{"formula": "RuPt3", "sg": "Pmmm, No. 47", "xc": "r2SCAN+rVV10", "average volume per atom [Å³/atom]": 14.7}
{"formula": "Cu3Au-type MnNi3", "experiment": "volume 11.60 Å³/atom (diffraction)", "xc": "TM", "average volume per atom [Å³/atom]": 11.0}
{"formula": "SiH3Cl", "sg": "Pmn21, No. 31", "xc": "DFT (LDA)", "lowest optical phonon frequency at Γ (imaginary shown as negative) [cm⁻¹]": 80.26}
{"formula": "KCdSbCl6", "sg": "P312", "xc": "DFT (r2SCAN)", "lowest optical phonon frequency at Γ (imaginary shown as negative) [cm⁻¹]": 26.55, "⟨ε∞⟩": 3.090, "directionally averaged long-wavelength refractive index": 1.758, "optical birefringence (extraordinary minus ordinary)": -0.161}
{"formula": "ordered ScTe0.5Se1.5", "sg": "P1, No. 1", "case": "-3% (010) biaxial strain", "xc": "DFT (r2SCAN)", "unit-cell parameter a [Å]": 6.537, "unit cell dimension b [Å]": 6.942, "cell parameter along the c axis [Å]": 7.370, "ρ_calc [g/cc]": 4.979, "mean nearest-neighbour (NN) spacing [Å]": 2.616, "shortest Se–X distance (X in the first shell) [Å]": 2.378}
{"formula": "Ba3Sr3P3I2Cl", "sg": "Cm, No. 8", "xc": "PET-OMat-S (machine-learned potential)", "bulk modulus [GPa]": 26}
{"formula": "ordered CdSe0.4Te0.6", "sg": "R3m, No. 160", "xc": "hybrid DFT (HSE06)", "theoretical Eg^dir [eV]": 1.036}
{"formula": "BaCa2PSb", "sg": "P4mm, No. 99", "xc": "PET-MAD-S 1.6 (machine-learned potential)", "single-crystal elastic constant C44 [GPa]": 12.60, "ν (Hill average)": 0.266, "isotropic aggregate VP [km s⁻¹]": 3.958, "aggregate shear-wave velocity VS [km s⁻¹]": 2.235, "Debye temperature ΘD from the average sound velocity [K]": 220.3}